Calculated properties

As measured, Ga2O3 (R-3c) has an electronic permittivity of 3.69 (α, corundum). As measured, Ga2O3 (R-3c) has a refractive index of 2.01 (film, 269 nm, at 633 nm, spectroscopic ellipsometry). DFT (PBEsol) gives α-gallium(III) oxide a lowest ω_opt(Γ) (< 0 if imaginary) of 150.7 1/cm, a relative permittivity ε_r (electronic contribution, averaged over directions) of 4.372, a directionally averaged long-wavelength refractive index of 2.091 and an optical anisotropy Δn (n_e − n_o) of -0.030. DFT-LDA gives Ti2SiBiTe2 (P-4m2) a lowest ω_opt(Γ) (< 0 if imaginary) of 69.31 1/cm. DFT (PBEsol) gives RbTl2TaSe4 (I-42m) a lowest ω_opt(Γ) (< 0 if imaginary) of 22.58 1/cm. MACE-MPA-0 (machine-learned potential) gives NbWMn4 (P-3m1) a lowest ω_opt(Γ) (< 0 if imaginary) of 67.14 1/cm. PET-OMat-S (machine-learned potential) predicts that HgAsN (P3m1) (remark: doubtful: it relaxed to a cell whose proportions differ from the given one's by over 8%) has a lowest ω_opt(Γ) (< 0 if imaginary) of 12.13 1/cm. MACE-MPA-0 (machine-learned potential) gives ScYAsSb (R3m) a lowest ω_opt(Γ) (< 0 if imaginary) of 121.5 1/cm. DFT-LDA gives ZrPt2Si2 (I4/mmm) a lowest ω_opt(Γ) (< 0 if imaginary) of -45.49 1/cm. MACE-MPA-0 (machine-learned potential) predicts that V2PdPtGe2 (Pmc2_1) (remark: not the ground state) has a lowest ω_opt(Γ) (< 0 if imaginary) of 62.69 1/cm. PET-OMat-S (machine-learned potential) predicts that Zr2Co2Ag (Immm) has a lowest ω_opt(Γ) (< 0 if imaginary) of 109.0 1/cm. MACE-MPA-0+D3(BJ) (machine-learned potential) gives Cu2HgIn2Se5 (Cm) a lowest ω_opt(Γ) (< 0 if imaginary) of 22.32 1/cm. SevenNet-l3i5 (machine-learned potential) gives Ir5Au (Cmmm) a lowest ω_opt(Γ) (< 0 if imaginary) of 30.37 1/cm. EAM (force field) predicts that FePtPdNi (P2/m) has a lowest ω_opt(Γ) (< 0 if imaginary) of 68.02 1/cm. PET-MAD-S 1.6 (machine-learned potential) predicts that Ti5In (Cmmm) has a lowest ω_opt(Γ) (< 0 if imaginary) of 138.6 1/cm. PET-OMat-S (machine-learned potential) gives Sc6Si2BC (C2/m) a lowest ω_opt(Γ) (< 0 if imaginary) of 130.7 1/cm. DFT (PBEsol) gives TaNbInC (P-3m1) a lowest ω_opt(Γ) (< 0 if imaginary) of 61.61 1/cm. PET-OMat-S (machine-learned potential) predicts that Co2AgNi2Al5 (Amm2) has a lowest ω_opt(Γ) (< 0 if imaginary) of 45.37 1/cm. DFT (PBEsol) gives CaYAg2Sn2 (P-3m1) a lowest ω_opt(Γ) (< 0 if imaginary) of -56.26 1/cm. DFT (PBEsol) gives Cd2Zn4S3Se3 (P3m1) a lowest ω_opt(Γ) (< 0 if imaginary) of 26.92 1/cm. rVV10 predicts that C12H20CoN2O12 (C2/m) (at a pressure of 1 GPa) has a lowest ω_opt(Γ) (< 0 if imaginary) of -728.6 1/cm. PET-OMat-S (machine-learned potential) predicts that IrCo2Ni2 (C2/m) has a lowest ω_opt(Γ) (< 0 if imaginary) of 128.2 1/cm. PET-OMat-S (machine-learned potential) gives Ti2Nb2NiAl7 (Imm2) a lowest ω_opt(Γ) (< 0 if imaginary) of 86.82 1/cm. DFT (PBEsol) gives LaGa2 (P6/mmm) (biaxial ε_∥ = -2.4%, (11-20) plane) a lowest ω_opt(Γ) (< 0 if imaginary) of 55.74 1/cm. SevenNet-l3i5 (machine-learned potential) gives Zr4CrCN4 (I4mm) a lowest ω_opt(Γ) (< 0 if imaginary) of -132.6 1/cm. HSE06+D3(BJ) gives La2OS2 (P4/nmm) a lowest ω_opt(Γ) (< 0 if imaginary) of -26.65 1/cm. DFT (PBEsol) predicts that Zr3ZnP (Cmcm) has a lowest ω_opt(Γ) (< 0 if imaginary) of 70.23 1/cm. DFT (PBEsol) predicts that Cd3In (Pm-3m) (ε_biax = +2.4% in the (001) plane, all other strains zero) has a lowest ω_opt(Γ) (< 0 if imaginary) of 51.48 1/cm. r2SCAN meta-GGA predicts that an ultrathin sheet of SnMgSSe (isotropic in-plane strain of +2.25%) has a lowest ω_opt(Γ) (< 0 if imaginary) of 39.47 1/cm. rVV10 predicts that C4H11NO2Se (Pmn2_1) has a lowest ω_opt(Γ) (< 0 if imaginary) of 29.06 1/cm. SevenNet-l3i5 (machine-learned potential) predicts that Rb3SbF6 (R3) has a lowest ω_opt(Γ) (< 0 if imaginary) of 74.38 1/cm. MACE-MPA-0 (machine-learned potential) gives BaSnZr2O6 (Amm2) a lowest ω_opt(Γ) (< 0 if imaginary) of -86.65 1/cm. HSE06 hybrid DFT gives Ni2CuSn (P4/mmm) a lowest ω_opt(Γ) (< 0 if imaginary) of 135.9 1/cm. vdW-DF-cx predicts that CaPbTe2 (P4/mmm) has a lowest ω_opt(Γ) (< 0 if imaginary) of 36.11 1/cm.